First-principles data

VNbN2 (space group P-6m2) / PET-OMat-S (machine-learned potential) / volume per atom 9.9 Å^3/atom
Mn1 S1 Te1 (space group Pca21) / PBEsol / volume per atom 17.0 Å^3/atom
C1 Si2 (space group Imm2) / PBE / volume per atom 13.1 Å^3/atom
Cd2MgZn3O6 (cadmium magnesium zinc oxide) (space group Cm) / RPBE / volume per atom 14.3 Å^3/atom
ordered H2Cd0.5Zn0.5O2 (space group P2/m) / r2SCAN+D3(BJ) / volume per atom 8.8 Å^3/atom
InGa3Al2P6 (space group C2) / PBEsol / volume per atom 21.0 Å^3/atom
InGaAl4N6 (indium gallium aluminum nitride) (space group Pm) / PBE / volume per atom 11.6 Å^3/atom
Bi3 Cl1 O4 P1 Sb1 (space group P1) / MACE-MPA-0 (machine-learned potential) / volume per atom 20.1 Å^3/atom
Hf-Pd-Bi compound HfPdBi (space group I4mm) / rev-vdW-DF2 / volume per atom 22.4 Å^3/atom
orthorhombic MgGeN2 / PBEsol / volume per atom 11.8 Å^3/atom
ScIn2Al3N6 (scandium indium aluminum nitride) (space group P3m1) / PBE / volume per atom 13.0 Å^3/atom
Cu-Zn compound CuZn (space group R-3m) / MACE-MPA-0 (machine-learned potential) / volume per atom 13.1 Å^3/atom; vs experiment: CuZn (Pm-3m): volume 12.77 Å³/atom (diffraction)
wurtzite SiC / Tersoff (force field) / volume per atom 10.4 Å^3/atom; vs experiment: volume 10.34 Å³/atom (diffraction)
Au / RPBE / volume per atom 18.8 Å^3/atom; vs experiment: volume 16.96 Å³/atom (diffraction)
K2CdZnBi2 (space group P-6m2) / PET-OMAD-S+D3(BJ) (machine-learned potential) / volume per atom 31.9 Å^3/atom
ordered MgZnSn0.5Si0.5O4 (space group Imm2) / PBEsol / volume per atom 10.6 Å^3/atom